Ba2UMnS4O2 (#139) was studied in optB88-vdW+U, where its theoretical band gap equals 1.15 eV.
Within HSE06 hybrid DFT, the ordered Mg0.75Zn0.25O (100) surface (#44) (3.5-Å-thick slab) is found to have an electron affinity of 2.34 eV.
The neutral N vacancy (VN) (site 6 of 8) in ordered In0.25Ga0.125Al0.625N (#8) (32 atoms per supercell, pure elements as reference) was studied in r2SCAN meta-GGA, where its defect formation energy equals 5.41 eV.
Within SOGGA, NiPt7Cu (#44) (remark: doubtful: it includes the strain energy of another functional's geometry) is found to have an energy of formation of -0.03 eV per atom.
Within HSE06 hybrid DFT, ordered Ga0.25Al0.75P0.75Sb0.25 (#156) is found to have a theoretical widest gap near the Fermi level of 0.608 eV and a theoretical gap between filled and empty levels of 0.608 eV.
The (110) surface of Pb2SSe (I41/amd) (8.5 Å film) was studied in PET-MAD-S 1.6 (machine-learned potential), where its surface energy equals 0.27 J/m².
the LaIrGe (11-20) surface (#194) (6.4-Å-thick slab) was studied in HISS, where its theoretical band gap equals 0.00 eV. Experimentally, bulk LaIrGe (tI12 (LaPtSi), I41md) has a band gap of 0 eV (a metal, no gap).
Within HSE06 hybrid DFT, In4AlP3As2 (I-4m2) is found to have a volume of 25.6 Å³ per atom.
the Ag2S3 (100) surface (#43) (12.0-Å-thick slab) was studied in WC (remark: doubtful: it includes the strain energy of another functional's geometry), where its surface energy equals 0.47 J/m².
Within DFT (PBEsol), TiMnPtAl (#216) is found to have a lowest optical phonon at the zone centre (negative if imaginary) of 224.9 cm⁻¹.
Within HSE06 hybrid DFT, Al substituting for Fe in BaFe2C2 (I4/mmm) (1 in 10) is found to have a density of states within about 0.4 eV of the Fermi level of 0.326 states/eV per atom.
Within DFT-LDA, HfNb2B4 (#71) is found to have a density of states within about 0.4 eV of the Fermi level of 0.181 states/eV per atom.
the Li2CaAg2P2 (10-11) surface (#166) (7.3-Å-thick slab) was studied in HSE06 hybrid DFT (remark: doubtful: it includes the strain energy of another functional's geometry), where its surface energy equals 0.84 J/m².
Within r2SCAN meta-GGA, Ba2CuGa7 (Cmm2) (remark: doubtful) is found to have a density of states within about 0.4 eV of the Fermi level of 0.329 states/eV per atom.
Within HSE06 hybrid DFT, ordered Ga0.5Al0.5P0.75As0.25 (#6) is found to have a theoretical widest gap near the Fermi level of 2.075 eV and a theoretical gap between filled and empty levels of 2.075 eV.
BaSr3TiCoO8 (#38) was studied in PET-OMat-S (machine-learned potential), where its transverse speed of sound in a polycrystal equals 3.412 km/s and its elastic Debye temperature equals 469.8 K.
Within HSE06 hybrid DFT, vanadium-site Na (Na_V) in zircon-type ScVO4 (#141) (1/8 substitution) is found to have a theoretical widest gap near the Fermi level of 2.499 eV, a theoretical gap between filled and empty levels of 2.499 eV, a net spin moment of the cell of 4 μB and a largest spin moment on one atom of 0.765 μB. Measurements on undoped ScVO4 (I41/amd) find an optical gap of 3.49 eV (77 K, lowest band of the luminescence excitation spectrum).
A neutral S vacancy (site 1 of 5) in SnPt4S10 (C2/m) (30-atom cell, from the pure elements) was studied in r²SCAN+D3(BJ), where its defect formation energy equals 2.39 eV.
Within DFT (PBEsol), O-site S (SO) in Ca4Bi2O (#139) (1/5 substitution) is found to have a substitution energy of 2.31 eV.
Within MS1, O-site H (HO) (site 3 of 3) in Lu2Si2O7 (#12) (1/28 substitution) is found to have a net spin moment of the cell of 1 μB and a largest spin moment on one atom of 0.140 μB.
A neutral Se-on-S antisite (site 3 of 3) in Pb8S7Se (Cmmm) (32-atom cell, from the pure elements) was studied in HSE06 hybrid DFT (remark: doubtful: it includes the strain energy of another functional's geometry), where its defect formation energy equals 0.05 eV.
Within r2SCAN meta-GGA, the (010) surface of Ba3Cu2O5 (Immm) (4.0 Å film) is found to have a mean distance to the nearest neighbour of 2.097 Å, a distance between the film's outermost nuclei of 3.646 Å and a shortest distance between two atoms of 1.881 Å.
the Rh2NiAl3 (110) surface (#123) (6.3-Å-thick slab) was studied in HSE06 hybrid DFT (remark: doubtful: it includes the strain energy of another functional's geometry), where its surface energy equals 1.87 J/m².
Within WC, Ge-site Mn (MnGe) (site 2 of 3) in CaGeO3 wollastonite (1/6 substitution) is found to have a net spin moment of the cell of 3 μB and a largest spin moment on one atom of 2.500 μB.